Calculated properties

crystal, symmetry, theory, result, expt.
RbFeTi2O6, Cmcm, DFT-r2SCAN, volume 13.9 Å³/atom, -
AgCa2F7, P-1, DFT-r2SCAN, net magnetic moment 0.00 μB/atom, -
Ag2Se, Cmcm, DFT-r2SCAN, calculated band gap 0.90 eV, Ag2Se (P212121): band gap 0.2 eV (polycrystal)
KNi2Te2, I4/mmm, r2SCAN+rVV10, bulk modulus 41 GPa; shear modulus 23 GPa; Young's modulus 58 GPa, -
scheelite-type SrZnF4, -, G0W0 with spin-orbit coupling, calculated band gap 9.68 eV, -
NaPt2AlO6, C2, r2SCAN+rVV10, calculated least direct gap 2.86 eV, -
Tl3CuF6, C2/m, DFT-r2SCAN, calculated least direct gap 0.79 eV, -
Rh2Pt7B, P63/mmc, DFT-r2SCAN, net magnetic moment 0.22 μB/atom, -